Within rSCAN, S₄Se₆Sn₄Zr (P3m1, No. 156) (remark: doubtful: it includes the strain energy of another functional's geometry) is found to have a formation energy of -0.69 eV/atom.
ordered Mg₀.₂₅Hg₀.₂₅Zn₀.₅Te₀.₂₅Se₀.₇₅ (Cm, No. 8) (ordered, space group Cm, 50% unlike pairs) was studied in HSE06 hybrid DFT, where its calculated band-gap energy equals 1.73 eV.
Au₄Li₃ (Immm, No. 71) was studied in SevenNet-l3i5 (machine-learned potential), where its G_VRH equals 22.33 GPa, its polycrystalline Young's modulus (Hill) equals 59.96 GPa, its ν_VRH equals 0.342, its polycrystalline longitudinal sound velocity equals 2.807 km s⁻¹, its vt (polycrystal) equals 1.375 km s⁻¹ and its Debye temperature from elastic constants equals 181.5 K.
Within DFT (PBEsol), AuNi2InSb (P3m1) is found to have a formation energy of -0.19 eV/atom.
Within MACE-MPA-0 (machine-learned potential), Co₃Ir (Immm, No. 71) is found to have a formation energy of 0.14 eV/atom.
Within DFT (PBEsol), wurtzite SZn (P6₃mc, No. 186) (biaxially strained by +3% in the (112̄0) plane) is found to have a hole effective mass (harmonic mean over directions) of 0.418 m0, an energy difference ΔE with respect to the unstrained lattice of 14.17 meV per atom and an average in-plane normal stress (+ tensile, − compressive) of 4.139 GPa. When unstrained SZn (P63mc) is measured, the hole mass is 0.49 m_e (in the basal plane, top).
Al3B2Sb5 (I-4m2) was studied in r2SCAN meta-GGA, where its mean atomic volume equals 24.7 Å³ per atom.
Within GW (G₀W₀@r²SCAN), H4CuO2Cl2 (Pmna) (at 5 GPa) is found to have a calculated band-gap energy of 3.59 eV.